First-principles data

CoNi3Ge2Si2 [P4mm] by DFT (r2SCAN) (remark: doubtful: it includes the strain energy of another functional's geometry) → formation energy -0.22 eV/atom
zinc-blende cuprous bromide, -1% uniaxial strain along [111] by optB86b-vdW → lowest optical phonon at the zone centre (negative if imaginary) 132.2 cm⁻¹
RhCo11 [Pmm2] by DFT (PBEsol) → lattice constant a 2.495 Å, lattice constant b 11.98 Å, lattice constant c 4.289 Å, density 9.731 g/cm³, mean distance to the nearest neighbour 2.431 Å, shortest distance from Co to its first shell of neighbours 2.412 Å
HfGeTe4 [Cmc21] by DFT (PBE) (remark: doubtful: it includes the strain energy of another functional's geometry) → formation energy -0.46 eV/atom
PtPdSi2 [Pmn21], +2.4% uniaxial strain along [100] by DFT (PBEsol) → density of states within about 0.2 eV of the Fermi level 0.226 states/eV per atom, energy relative to the unstrained cell 3.111 meV/atom, uniaxial stress, positive in tension 2.763 GPa
8H-zinc sulphide, +2% biaxial strain in the (0001) plane, other dimensions held by PBEsol+D3(BJ) → hole mass (harmonic mean over directions) 0.367 m_e [experimental value: unstrained ZnS (phase not stated): hole mass = 0.58 m_e (300 K, zincblende and wurtzite not distinguished)]
CuAu-ordered Ga2PAs [P-4m2], -1% biaxial strain in the (001) plane by HSE06@PBE → calculated band gap 1.75 eV [experimental value: unstrained GaP0.5As0.5 (alloy, F-43m): band gap = 2.05 eV]
HfNbCN [P4/mmm] by rSCAN → density of states within about 0.2 eV of the Fermi level 0.344 states/eV per atom, mean Fermi velocity 8.194 10⁵ m/s
RuPt4 [I4/mmm], +1.5% biaxial strain in the (001) plane by SevenNet-0 (machine-learned potential) → volume 15.5 Å³/atom
Mo5B2Si [I4/mcm], at 20 GPa by DFT (PBEsol) → volume 11.7 Å³/atom [experimental value: Mo5B2Si (I4/mcm) at ambient pressure: volume = 12.46 Å³/atom (diffraction)]
InGaNAs [R3m], +2% uniaxial strain along [0001], other dimensions held by DFT (PBE) → mean distance to the nearest neighbour 2.170 Å, shortest distance from Ga to its first shell of neighbours 1.977 Å, longest distance from Ga to its first shell of neighbours 1.977 Å
Cs3Mg2MnF9 [P63/mmc] by PBE+U → largest spin moment on one atom 4.690 μB